Na6LiAl3Ge2O12 in Pc by r²SCAN => shear modulus of elasticity 37 GPa, E-modulus 96 GPa
NaTi5O4 in R3m by r²SCAN+rVV10 => shear modulus of elasticity 108 GPa, E-modulus 266 GPa
A15 W by r²SCAN => shear modulus of elasticity 145 GPa, E-modulus 377 GPa; vs measured: W (Im-3m): Young's modulus 400 GPa (bulk); W (bcc, Im-3m): shear modulus 153 GPa
Sc3AlN2 in P63/mmc by r²SCAN => shear modulus of elasticity 100 GPa, E-modulus 241 GPa
ordered In0.5Al0.5P in P-4m2 by r²SCAN => shear modulus of elasticity 42 GPa, E-modulus 107 GPa
Sc3ZrP4 in Pm-3m by r²SCAN+rVV10 => shear modulus of elasticity 80 GPa, E-modulus 195 GPa
Cs2Ge2Se5 in I-42m by r²SCAN+rVV10 => shear modulus of elasticity 8 GPa, E-modulus 19 GPa
Cu3SbS3 in P213 by r²SCAN+rVV10 => shear modulus of elasticity 11 GPa, E-modulus 30 GPa
SrThNi4Ge2As2 in P4/mmm by r²SCAN => shear modulus of elasticity 44 GPa, E-modulus 111 GPa
NiCuAl3 in P-3m1 by r²SCAN => shear modulus of elasticity 69 GPa, E-modulus 177 GPa
Y3Cu4Si4 in Immm by r²SCAN => shear modulus of elasticity 82 GPa, E-modulus 198 GPa
BaSc2Se4 in Pnma by r²SCAN+rVV10 => shear modulus of elasticity 36 GPa, E-modulus 90 GPa
RbZr2SeS3 in Cmcm by r²SCAN+rVV10 => shear modulus of elasticity 22 GPa, E-modulus 54 GPa
Y2Ir6Be in Fm-3m by r²SCAN => shear modulus of elasticity 95 GPa, E-modulus 249 GPa
Ni12O13 in C2/m by r²SCAN+U+rVV10 => shear modulus of elasticity 94 GPa, E-modulus 244 GPa
FeCoP in F-43m by r²SCAN => shear modulus of elasticity 67 GPa, E-modulus 179 GPa
HfGa in Cmcm by GGA-PBEsol => shear modulus of elasticity 78 GPa, E-modulus 195 GPa
Al2GeO5 in C2/c by r²SCAN => shear modulus of elasticity 138 GPa, E-modulus 347 GPa
Mn3Ni5 in Cmmm by r²SCAN => shear modulus of elasticity 95 GPa, E-modulus 241 GPa
NaLi15O8 in F-43m by r²SCAN => shear modulus of elasticity 60 GPa, E-modulus 145 GPa
TiTa2Au in P4/nmm by r²SCAN => shear modulus of elasticity 53 GPa, E-modulus 145 GPa
Lu2O2Se in I4/mmm by r²SCAN+rVV10 => shear modulus of elasticity 34 GPa, E-modulus 93 GPa
LiMnIrSb in F-43m by r²SCAN => shear modulus of elasticity 48 GPa, E-modulus 129 GPa
half-Heusler MgPtSb by r²SCAN => shear modulus of elasticity 40 GPa, E-modulus 106 GPa
LaCrO4 in I41/a by r²SCAN+U => shear modulus of elasticity 45 GPa, E-modulus 120 GPa
RbYO2 in R-3m by r²SCAN => shear modulus of elasticity 52 GPa, E-modulus 130 GPa
Al7BN8 in Cm by r²SCAN+rVV10 => shear modulus of elasticity 138 GPa, E-modulus 344 GPa
Sc2W7 in I4/mmm by r²SCAN => shear modulus of elasticity 97 GPa, E-modulus 243 GPa
Sr9B8O7N12 in Pm by r²SCAN+rVV10 => shear modulus of elasticity 36 GPa, E-modulus 92 GPa
MgRhSn2 in Pnma by r²SCAN => shear modulus of elasticity 33 GPa, E-modulus 87 GPa
ZrSn3O8 in Pmmm by r²SCAN => shear modulus of elasticity 98 GPa, E-modulus 253 GPa
CrTaO4 in P-421m by r²SCAN => shear modulus of elasticity 116 GPa, E-modulus 299 GPa; vs measured: CrTaO4 (alloy, P42/mnm): shear modulus 107 GPa, Young's modulus 268 GPa